Calculated properties

Crystal & Space group & Case & observed & Functional & Remark & Volume per atom [Å³ per atom] \\
\hline
Ru$_3$RhN & No. 221 & - & - & PET-OMat-S (machine-learned potential) & - & 12.7 \\
HfTiN$_2$ & No. 187 & - & - & LDA & - & 10.1 \\
Ba$_2$TiTaO$_6$ & No. 123 & -1% biaxial strain parallel to (110) & - & PBE & - & 13.5 \\
Ta$_3$Hg & No. 221 & - & - & PET-OMAD-S (machine-learned potential) & - & 17.8 \\
D022 TaAl$_3$ & - & ε_[001] = -2%, uniaxial & unstrained TaAl3 (I4/mmm): volume = 15.75 Å³/atom (293 K, diffraction) & LDA & - & 15.1 \\
L12 Ni3Fe & Pm-3m & - & volume = 11.14 Å³/atom (diffraction) & LAK & - & 11.5 \\
GdVO$_3$ & No. 14 & - & - & PBE+U & - & 12.0 \\
Bi$_4$O$_3$S$_3$ & No. 5 & - & - & PBE+D3(BJ) & - & 20.7 \\
YbPd$_2$Pb$_2$ & No. 139 & - & - & r2SCAN & - & 24.8 \\
LaY & No. 187 & +1.2% biaxial strain parallel to (0001) & - & SCAN & - & 35.8 \\
Cd$_4$Te$_3$Se & No. 215 & -1% biaxial strain parallel to (111) & - & bond-order (force field) & - & 31.9 \\
Pt & No. 225 & - & volume = 15.08 Å³/atom (diffraction) & PBE & - & 15.6 \\
MoIr & No. 221 & - & MoIr (Pmma): volume = 14.64 Å³/atom (diffraction) & PBEsol & - & 15.1 \\
La2Zn3Sb4 & P-43m & at 1 GPa & - & LDA & - & 34.0 \\
RuZrTiN$_3$ & No. 156 & - & - & PBEsol & - & 10.1 \\
barium lanthanum ruthenium oxide (Ba2LaRuO6) & P-1, No. 2 & - & volume = 15.59 Å³/atom (diffraction) & vdW-DF-cx & - & 15.6 \\
BaCaZr2O6 & P4/mmm & - & - & PBEsol & - & 14.2 \\
GeSi$_2$N$_4$ & No. 6 & +2% biaxial strain parallel to (001) & - & PBE & - & 11.6 \\
2H-WS2 & P63/mmc & - & volume = 17.68 Å³/atom (diffraction) & LDA & - & 16.9 \\
Sc$_5$SbSe$_2$Te$_7$ & No. 156 & - & - & r2SCAN+rVV10 & - & 29.0 \\
YAgOTe & No. 156 & - & - & MACE-MPA-0 (machine-learned potential) & doubtful: it relaxed to a cell whose proportions differ from the given one's by over 8% & 23.5 \\
TiRe & No. 65 & - & TiRe (Pm-3m): volume = 15.16 Å³/atom (diffraction) & PET-OMat-S (machine-learned potential) & - & 15.3 \\
B2 RuSi & - & ε_[110] = -3%, uniaxial & - & PBEsol & - & 12.3 \\
HgRuP$_2$ & No. 160 & P = 3 GPa & - & rev-vdW-DF2 & - & 20.5 \\
WNbCN & No. 6 & - & - & PBEsol & - & 11.4 \\
Zr$_2$Ge$_2$TeO & No. 99 & P = 7.5 GPa & - & MACE-MPA-0 (machine-learned potential) & - & 17.7 \\
Ni$_3$Pd & No. 225 & P = 5 GPa & - & r2SCAN & - & 11.6 \\
chalcopyrite CuGaSe$_2$ & No. 122 & - & volume = 21.76 Å³/atom (293 K, diffraction) & LDA & - & 21.1 \\
CoNi$_2$Cu$_2$ & No. 160 & P = 10 GPa & - & PET-OMat-S (machine-learned potential) & - & 10.6 \\
MgCu2-type ThRu$_2$ & - & - & volume = 18.67 Å³/atom (diffraction) & CHGNet 0.3.0 (machine-learned potential) & - & 18.8 \\
NaAuTe & No. 129 & - & NaAuTe (P63/mmc): volume = 25.54 Å³/atom (diffraction) & LDA & - & 23.4 \\
WMo$_3$S$_8$ & No. 25 & P = 4.5 GPa & - & PBE+D3(BJ) & - & 16.2 \\